1. arsenic (No. 64), 1 GPa: r²SCAN+rVV10 (remark: doubtful: it relaxed to a cell whose proportions differ from the given one's by over 8%) mean atomic volume 22.8 A^3/atom; vs lab value: As (Cmce) at ambient pressure: volume = 22.43 Å³/atom (diffraction)
2. HfMoZr2S8 (No. 12): DFT (PBE) mean atomic volume 22.4 A^3/atom
3. CoIrGe2Si2 (No. 166): DFT (PBEsol) mean atomic volume 14.8 A^3/atom
4. WCrN2 (No. 164): DFT (PBE) mean atomic volume 9.3 A^3/atom
5. PbSiGe2 (No. 115), P222-ordered: PET-OMAD-S (machine-learned potential) mean atomic volume 25.9 A^3/atom
6. VIrSi2 (No. 26), biaxially strained by -1% in the (001) plane: DFT (r2SCAN) mean atomic volume 13.3 A^3/atom
7. MnFe2Al (No. 166), biaxially strained by +2% in the (11-20) plane: DFT-LDA mean atomic volume 10.9 A^3/atom
8. Ta2O5 (Pmm2): SevenNet-0 (machine-learned potential) (remark: doubtful) mean atomic volume 12.8 A^3/atom; vs lab value: Ta2O5 (Pmmm): volume = 12.73 Å³/atom (diffraction)
9. WMoN2 (No. 164), biaxially strained by +1% in the (0001) plane: DFT (PBEsol) mean atomic volume 10.0 A^3/atom
10. PdAgCu2 (P4/mmm): PET-OMAD-S (machine-learned potential) mean atomic volume 13.5 A^3/atom
11. CsGeI2Br (No. 47), +1% uniaxial deformation along [100]: DFT (PBE) mean atomic volume 40.9 A^3/atom
12. GeSi3C3Sn (No. 156), +0.5% uniaxial deformation along [1-100]: MACE-MPA-0 (machine-learned potential) (remark: doubtful: it relaxed to a cell whose proportions differ from the given one's by over 8%) mean atomic volume 14.3 A^3/atom
13. Zn3GaPAs2 (No. 187): DFT (r2SCAN) mean atomic volume 19.9 A^3/atom
14. Li2InGa2As (No. 156): PET-OMAD-S (machine-learned potential) mean atomic volume 19.1 A^3/atom
15. α-dimagnesium silicate, -1.5% uniaxial deformation along [100]: DFT (PBEsol) mean atomic volume 10.3 A^3/atom; vs lab value: unstrained Mg2SiO4 (Pnma): volume = 10.34 Å³/atom (diffraction)
16. Nb2Pb4C3Ge3 (No. 156): PET-MAD-S 1.6 (machine-learned potential) (remark: doubtful: it relaxed to a cell whose proportions differ from the given one's by over 8%) mean atomic volume 22.4 A^3/atom
17. LaBiAl2O6 (No. 44): DFT (PBEsol) mean atomic volume 10.9 A^3/atom
18. PdIn (No. 156): MACE-MPA-0 (machine-learned potential) mean atomic volume 20.0 A^3/atom
19. SrAl2B2O7 (No. 155): DFT (PBEsol) mean atomic volume 14.0 A^3/atom; vs lab value: volume = 13.84 Å³/atom (diffraction)
20. Sn3Si5 (No. 215), +2.4% uniaxial deformation along [111]: GFN1-xTB (tight binding) mean atomic volume 23.6 A^3/atom
21. AlBNAs (R3m), -1.5% biaxial strain in the (10-10) plane: PET-OMat-S (machine-learned potential) mean atomic volume 12.4 A^3/atom
22. Ni2In3 (No. 164), biaxially strained by -2% in the (0001) plane: DFT-LDA mean atomic volume 16.4 A^3/atom; vs lab value: unstrained Ni2In3 (P-3m1): volume = 17.65 Å³/atom (diffraction)
23. Ga3Al3As5Sb (No. 8), biaxially strained by -1% in the (001) plane: DFT (PBE) mean atomic volume 24.4 A^3/atom
24. Pd9In2Sn (No. 164): PET-OMat-S (machine-learned potential) mean atomic volume 16.5 A^3/atom